Within PET-MAD-S 1.6 (machine-learned potential), AuAlAsI [#160] ((0001) in-plane biaxial strain of +1.6%) is found to have a V/N of 28.3 A^3/atom.

CrAlF5 [Immm] was studied in DFT (LDA), where its V/N equals 11.4 A^3/atom.

ordered Na0.5Li0.5SbF6 [#166] ((10-10) in-plane biaxial strain of +0.8%) was studied in RPBE, where its V/N equals 18.9 A^3/atom.

ordered SrHf0.5Zr0.5O3 [#123] (under 5 GPa pressure) was studied in SevenNet-l3i5 (machine-learned potential), where its V/N equals 14.1 A^3/atom.

In2Ga2NAs3 [#160] was studied in PET-OMat-S (machine-learned potential), where its V/N equals 23.1 A^3/atom.

Al4NAsSb2 [#160] was studied in rev-vdW-DF2, where its V/N equals 23.2 A^3/atom.

BaSr2Hf3O9 [P4/mmm] was studied in MACE-MPA-0 (machine-learned potential), where its V/N equals 14.4 A^3/atom.

ordered Ge0.5Si0.5O2 [#65] ((001) in-plane biaxial strain of -1.5%) was studied in PET-OMat-S (machine-learned potential), where its V/N equals 8.7 A^3/atom.

GaAl2N3 [#156] ((0001) in-plane biaxial strain of -0.5%) was studied in PET-MAD-S 1.6 (machine-learned potential), where its V/N equals 10.7 A^3/atom.

Within PBE+SOC, In2Ge2O7 [#227] is found to have a V/N of 10.9 A^3/atom. In experiments on In2Ge2O7 (C2/m), the volume is 12.54 Å³/atom (diffraction).

Pb2CGe [#156] was studied in DFT-PBE, where its V/N equals 25.9 A^3/atom.

Within CHGNet 0.3.0 (machine-learned potential), ZnFeNiO4 [#74] ((100) in-plane biaxial strain of -1%) is found to have a V/N of 10.6 A^3/atom.

Within DFT-PBEsol, ZrVC2 [#123] ((001) in-plane biaxial strain of +3%) is found to have a V/N of 11.3 A^3/atom.

Within PBE+U, EuBi2Nb2O9 [#36] is found to have a V/N of 14.5 A^3/atom.

CuAu-type In0.5Ga0.5As was studied in DFT-PBE, where its V/N equals 26.6 A^3/atom.

W3Mo [P2/m] was studied in DFT-PBE, where its V/N equals 16.0 A^3/atom.

Within PBE+U, RbFeO2 [#33] is found to have a V/N of 18.1 A^3/atom. As measured, RbFeO2 (Pbca) has a volume of 16.86 Å³/atom (298 K, diffraction).

Within DFT (LDA), Au5Sn [#155] (-1.5% uniaxial deformation along [1-100]) is found to have a V/N of 17.3 A^3/atom. Experiment gives unstrained Au5Sn (R32) a volume of 17.88 Å³/atom (diffraction).

Within DFT (r2SCAN), AlN [#187] is found to have a V/N of 8.8 A^3/atom. When AlN (P63mc) is measured, the volume is 10.43 Å³/atom (diffraction).

Within PBE+D3(BJ), ordered SnS0.5Se1.5 [#156] ((0001) in-plane biaxial strain of +2%) is found to have a V/N of 25.2 A^3/atom.

Within DFT-PBEsol, Ge6SSe2Te3 [#12] (under 6 GPa pressure) is found to have a V/N of 21.2 A^3/atom.

Within DFT (r2SCAN), Mo4AlCP2 [#164] is found to have a V/N of 14.1 A^3/atom.

Within DFT-PBEsol, NbPtNi [#44] is found to have a V/N of 14.2 A^3/atom.

Sc2TiBiO6 [R3] (+2.4% biaxial strain in the (11-20) plane) was studied in DFT-PBEsol, where its V/N equals 12.6 A^3/atom.

Pb2TiSnO6 [#25] was studied in SevenNet-l3i5 (machine-learned potential), where its V/N equals 13.8 A^3/atom.

Within DFT-PBEsol, GdGa2AlO6 [#146] (-1.5% uniaxial deformation along [0001]) is found to have a V/N of 10.3 A^3/atom.

PSe [#164] (+1.5% uniaxial deformation along [11-20]) was studied in PBE+D3(BJ), where its V/N equals 19.4 A^3/atom.

Within DFT (r2SCAN), Si7C [P-43m] is found to have a V/N of 17.3 A^3/atom.

Within optB88-vdW, ZnCl2 [#12] is found to have a V/N of 21.5 A^3/atom. Experimentally, ZnCl2 (P21/c) has a volume of 25.10 Å³/atom (diffraction).

TiTaNbC3 [I4mm] (-1% uniaxial strain along [110]) was studied in MACE-MPA-0 (machine-learned potential), where its V/N equals 10.9 A^3/atom.

Within SevenNet-l3i5 (machine-learned potential), Cu2Zn3O5 [#44] is found to have a V/N of 12.2 A^3/atom.

TaNbMo3 [#160] was studied in DFT-PBE, where its V/N equals 16.7 A^3/atom.